Calculations on Zr2ZnC in #166 with GGA-PBEsol yield a bulk resistivity at room temperature of 21.6 μΩ-cm.
Calculations on Sr3CaBr8 in #139 (-1.5% uniaxial strain along [001]) with r²SCAN (remark: without LO-TO splitting) yield a highest optical phonon frequency at Γ of 154 cm^-1.
Calculations on MnCo2Pd in #99 (at 9 GPa) with r²SCAN (remark: without LO-TO splitting) yield a highest optical phonon frequency at Γ of 285 cm^-1.
Calculations on CsRbTlInO4 in P2/m with GGA-PBEsol yield a conduction-band effective mass of 0.28 mₑ.
Calculations on NaCa2AsO in #123 with r²SCAN yield a mean atomic volume of 19.4 A^3/atom.
Calculations on Ta2Co in #140 (-1% biaxial strain in the (001) plane) with r²SCAN+SOC yield a density of electronic states g(E) within roughly 0.2 eV on either side of the Fermi level of 0.821 states/eV per atom, an E_strained − E_unstrained of 4.502 meV per atom and a half-trace of the in-plane stress tensor (compression negative) of -4.722 GPa.
With GGA-PBEsol, we obtain for Ag2B2S3Se in C2 a GH of 17.23 GPa, a Hill Young's modulus EH of 48.76 GPa, a VRH Poisson's ratio of 0.415, a polycrystalline longitudinal sound velocity of 4.762 km s⁻¹, a polycrystalline shear wave velocity of 1.811 km s⁻¹ and a Debye temperature from elastic constants of 241.2 K.
Calculations on Bi4O7 in #2 (+2% biaxial strain in the (001) plane, other dimensions held) with BLYP yield a calculated Eg (direct) of 1.462 eV. In experiments on unstrained Bi4O7 (P-1), the band gap is 1.89 eV (optical gap quoted from earlier work).
With GGA-PBEsol, we obtain for HfRh2Ni in #123 a mean atomic volume of 14.1 A^3/atom.
Calculations on PdGa2 in #140 with PET-MAD-S 1.6 (machine-learned potential) yield a GH of 25.38 GPa, a Hill Young's modulus EH of 70.37 GPa, an elastic modulus C11 of 130.7 GPa, an elastic modulus C12 of 106.1 GPa, an elastic modulus C13 of 76.20 GPa and an elastic modulus C33 of 150.4 GPa.
Calculations on Sc4InGaN6 in #10 with TPSSh yield a calculated Eg (direct) of 1.768 eV.
With GFN1-xTB (tight binding), we obtain for fluorite-type nickel disilicide (+0.75% biaxial strain in the (110) plane) a min. optical phonon freq. at Γ (imag. as negative) of 170.7 cm^-1.